Simulation summary

According to WC, CuPt-ordered In0.5Ga0.5Sb (R3m) (remark: doubtful) has a D(E) averaged from about 0.2 eV below to about 0.2 eV above E_F of 0.022 states/eV per atom.

At the rev-vdW-DF2 level, Ge2Sb2S5 (P-3m1) (on the lattice of Ge2Ga2S5) shows an average nearest-neighbor distance ⟨d_NN⟩ of 2.602 Å and an average nearest-neighbor distance at the 3-coordinate Sb site of 2.609 Å.

At the PBEsol level, YAlS3 (R32) (remark: doubtful) shows a directionally averaged hole effective mass (harmonic mean) of 0.685 m_0.

According to LDA, cubic ZrO2 (Fm-3m) has a computed E_g^dir of 3.732 eV. Experimentally, ZrO2 (monoclinic, P21/c) has a smallest direct gap of 5.3 eV (electron energy loss spectroscopy).